According to GGA-PBEsol, Y3RhAgPdGa3 in P-6 has a volume of 19.3 Å³/atom.

According to SOGGA, ordered Mg0.25Cd0.75Se0.75Te0.25 in Pmm2 (biaxial ε∥ = -1%, (001) plane) has a volume of 22.6 Å³/atom.

At the r2SCAN+SOC level, BaTaP2 in R-3m shows a volume of 22.4 Å³/atom.

At the HSE06 hybrid DFT level, Sc4CoRu3C8 in I-42m (1.5 GPa) shows a volume of 11.0 Å³/atom.

According to r2SCAN meta-GGA, InTaO4 in P21212 has a volume of 12.2 Å³/atom. In experiments on InTaO4 (P2/c), the volume is 11.98 Å³/atom (diffraction).

According to optB88-vdW, Hf4B2GeZn in P-6m2 has a volume of 17.3 Å³/atom.

According to GGA-PBEsol, ordered In0.75Al0.25As0.5Sb0.5 in P-4m2 has a volume of 29.6 Å³/atom.

At the GGA-PBEsol level, SnSe in I4/m shows a volume of 31.7 Å³/atom. Experiment gives SnSe (Fm-3m) a volume of 27.27 Å³/atom (diffraction).

At the r2SCAN meta-GGA level, ordered Mg0.5Zn0.5In in R-3m shows a volume of 22.0 Å³/atom.

At the r2SCAN meta-GGA level, Mn6C2O in Cmmm shows a volume of 11.3 Å³/atom.

At the PET-OMat-S (machine-learned potential) level, ZrHfCu in P4/nmm shows a volume of 19.0 Å³/atom.

According to MACE-MPA-0 (machine-learned potential), Cd3Hg2Se2Te3 in Cm (+0.8% biaxial strain in the (001) plane) has a volume of 34.8 Å³/atom.